Pt2Re (No. 63)
functional: PBEsol
lowest zone-center optical phonon frequency (negative if imaginary): 100.8 cm-1

CaMgSi (Pnma)
functional: r2SCAN
bulk modulus B0: 54 GPa

RbCsO6 (Cmmm)
functional: r2SCAN
near-Fermi-level density of states (DOS, window half-width ≈ 0.2 eV): 1.531 states/eV per atom

Zn2Pb3S5 (No. 12)
functional: HSE06
computed direct band gap: 1.154 eV

Al2NP (No. 115)
functional: HSE06
computed band-gap energy: 2.13 eV

In2Ga5P3As4 (R3m)
functional: PBEsol
mass density: 4.995 g/cm3
avg. NN distance rNN: 2.437 Å
a-axis lattice constant: 4.020 Å
lattice parameter c: 69.20 Å
⟨d⟩ from the Ga site to its 4 NNs: 2.438 Å

CdO (No. 156)
functional: B3PW91
volume: 16.6 A^3/atom
experiment: CdO (Fm-3m): volume = 12.94 Å³/atom (diffraction)

CuRh2Nb (No. 123)
functional: HSE06
heat of formation: -0.52 eV/atom

IrCrTe (No. 63), +3.6% shear strain between [010] and [001]
functional: rVV10
near-Fermi-level density of states (DOS, window half-width ≈ 0.2 eV): 0.433 states/eV per atom
strain energy: 2.396 meV atom⁻¹
shear stress τ: 1.016 GPa

Pb2C (No. 119)
functional: MACE-MPA-0 (machine-learned potential)
volume: 25.3 A^3/atom

PtSr2H4 (No. 139)
functional: r2SCAN
computed direct band gap: 1.521 eV

Ru2SiP (P4/mmm)
functional: PBEsol
heat of formation: -0.50 eV/atom